Simulation summary

LaZnPO (space group P4/nmm) by r2SCAN with independent particles and r2SCAN's gap → electronic permittivity by independent particles 8.68, spread of the onset of absorption between polarisations 0.60 eV
Li₄N₆Sr₃Ti₂ (space group #12) by r2SCAN with independent particles and HSE06's gap → electronic permittivity by independent particles 5.22, Abbe number 10.8, spread of the onset of absorption between polarisations 0.43 eV, limiting solar efficiency of a film 500 nm thick 5.9 %, absorption coefficient at 589 nm 0.00 per μm
TeZn (space group #181) by r2SCAN+rVV10 with independent particles and r2SCAN+rVV10's gap → electronic permittivity by independent particles 11.07, spread of the onset of absorption between polarisations 0.72 eV [experiment: TeZn (F-43m): electronic permittivity = 7.28]
AsCa₃H₃ (space group #221) by r2SCAN with independent particles and r2SCAN's gap → electronic permittivity by independent particles 4.33, Abbe number 7.3, spread of the onset of absorption between polarisations 0.00 eV
alpha-BrNZr by r2SCAN+D4 with independent particles and r2SCAN+D4's gap → electronic permittivity by independent particles 5.55, spread of the onset of absorption between polarisations 1.79 eV